First-principles data

Experimentally, IrS2 (Pnma) has a = 19.791, b = 3.567, c = 5.624 Å (diffraction, on the paper's own axes). Within r2SCAN+D3, iridium disulfide [Pnma, orthorhombic] is found to have a lattice parameter a of 19.835 Å, a length of lattice vector b of 3.567 Å and a lattice parameter c of 5.626 Å. Experimentally, GdScO3 (Pnma) has a = 5.745, b = 7.931, c = 5.481 Å (orthorhombic perovskite, Pnma setting, powder X-ray diffraction, on the paper's own axes). gadolinium scandate [Pnma, orthorhombic] was studied in AM05, where its lattice parameter a equals 5.719 Å, its length of lattice vector b equals 7.919 Å and its lattice parameter c equals 5.452 Å. Measurements on La3CuO2S3 (Pnma) find a = 14.032, b = 3.934, c = 12.521 Å (diffraction, on the paper's own axes). La3CuO2S3 [Pnma, orthorhombic] was studied in r2SCAN+D4, where its lattice parameter a equals 14.029 Å, its length of lattice vector b equals 3.926 Å and its lattice parameter c equals 12.501 Å. In experiments on Fe2As (P4/nmm), a = 3.634, c = 5.985 Å (Cu2Sb type). Within DFT (r2SCAN), Fe2As [P4/nmm] is found to have a lattice parameter a of 3.830 Å and a lattice parameter c of 5.720 Å. In experiments on TiS3 (P21/m), a = 4.948, b = 3.379, c = 8.748 Å (single crystal, single-crystal X-ray diffraction, on the paper's own axes). Within r2SCANh, titanium trisulfide [P2_1/m, monoclinic] is found to have a lattice parameter a of 5.028 Å, a length of lattice vector b of 3.409 Å, a lattice parameter c of 9.038 Å and an angle β between lattice vectors a and c of 97.49 deg. Experiment gives HgSe (F-43m) a = 6.085 Å (zincblende, 300 K). Within DFT-PBE, zinc-blende mercury selenide [F-43m, cubic] is found to have a lattice parameter a of 6.260 Å. In the lab, RbMnF3 (Pm-3m) shows a = 4.242 Å (cubic perovskite). Within revPBE+D3, perovskite RbMnF3 [Pm-3m] is found to have a lattice parameter a of 4.316 Å. When Cs2TeBr6 (Fm-3m) is measured, a = 10.873 Å (diffraction). Within DFT (r2SCAN), vacancy-ordered double perovskite cesium tellurium bromide is found to have a lattice parameter a of 11.073 Å. As measured, CuFeS2 (I-42d) has a = 5.299, c = 10.434 Å (chalcopyrite). Within r2SCAN0, CuFeS2 [I-42d] is found to have a lattice parameter a of 5.318 Å and a lattice parameter c of 10.510 Å. Measurements on K2CrO4 (Pnma) find a = 7.663, b = 5.922, c = 10.388 Å (diffraction, on the paper's own axes). Within hybrid DFT (HSE06), potassium chromate [Pnma, orthorhombic] is found to have a lattice parameter a of 7.684 Å, a length of lattice vector b of 5.981 Å and a lattice parameter c of 10.470 Å. When HoIr2 (Fd-3m) is measured, a = 7.503 Å (diffraction). Within PBE+D3, cubic Laves phase HoIr2 is found to have a lattice parameter a of 7.490 Å. When Ba2In2Se5 (Pbca) is measured, a = 12.225, b = 13.657, c = 13.182 Å (diffraction, on the paper's own axes). Within r2SCAN+rVV10, the barium indium selenide Ba2In2Se5 [Pbca, orthorhombic] is found to have a lattice parameter a of 12.254 Å, a length of lattice vector b of 13.684 Å and a lattice parameter c of 13.190 Å. Measurements on CaIrO3 (Cmcm) find a = 3.135, b = 9.877, c = 7.296 Å (100 K, diffraction, on the paper's own axes). Within RPBE, post-perovskite calcium iridate is found to have a lattice parameter a of 3.229 Å, a length of lattice vector b of 9.994 Å and a lattice parameter c of 7.408 Å. Experiment gives NdB4 (P4/mbm) a = 7.217, c = 4.102 Å (tetragonal). Within rVV10, neodymium tetraboride [P4/mbm, tetragonal] is found to have a lattice parameter a of 7.255 Å and a lattice parameter c of 4.138 Å. ulexite (NaCaB5O6(OH)6·5H2O) was studied in vdW-DF-cx, where its lattice parameter a equals 6.591 Å, its length of lattice vector b equals 8.710 Å, its lattice parameter c equals 12.776 Å, its α equals 105.13 deg, its angle β between lattice vectors a and c equals 90.47 deg and its unit cell angle ∠(a, b) equals 108.25 deg. L21 Ru2HfSn was studied in DFT-PBEsol, where its lattice parameter a equals 6.371 Å. Experimentally, LiCu3TiS4 (P-43m) has a = 5.506 Å (single crystal, 293 K, single-crystal X-ray diffraction). Within r2SCAN+D4, the lithium copper titanium sulfide LiCu3TiS4 [P-43m, cubic] is found to have a lattice parameter a of 5.446 Å. Experiment gives NdB6 (Pm-3m) a = 4.128 Å. neodymium hexaboride [Pm-3m, cubic] was studied in revPBE+D3, where its lattice parameter a equals 4.097 Å. Measurements on Re (P63/mmc) find a = 2.76, c = 4.458 Å (hexagonal). Within PBE+D3, hexagonal close-packed rhenium is found to have a lattice parameter a of 2.757 Å and a lattice parameter c of 4.455 Å. In the lab, PrFe4P12 (Im-3) shows a = 7.812 Å (single crystal, 300 K, synchrotron X-ray azimuthal scan). the praseodymium iron phosphide PrFe4P12 [Im-3, cubic] was studied in DFT (LDA), where its lattice parameter a equals 7.690 Å. When Cu3NbSe4 (P-43m) is measured, a = 5.654 Å (powder). sulvanite copper niobium selenide [P-43m, cubic] was studied in B3LYP, where its lattice parameter a equals 5.874 Å. Within DFT (LDA), Ca2AlTaO6 [P21/c] is found to have a lattice parameter a of 5.287 Å, a length of lattice vector b of 5.371 Å, a lattice parameter c of 9.174 Å and an angle β between lattice vectors a and c of 125.00 deg. As measured, UB2 (P6/mmm) has a = 3.13, c = 3.99 Å (AlB2 type). uranium diboride [P6/mmm, hexagonal] was studied in BEEF-vdW, where its lattice parameter a equals 3.092 Å and its lattice parameter c equals 4.021 Å. In experiments on InSb2Se4Br (C2/m), a = 20.772, b = 4.002, c = 11.939 Å (293 K, X-ray diffraction, on the paper's own axes). InSb2Se4Br [C2/m] was studied in vdW-DF-cx, where its lattice parameter a equals 20.733 Å, its length of lattice vector b equals 4.008 Å, its lattice parameter c equals 11.869 Å and its angle β between lattice vectors a and c equals 118.65 deg.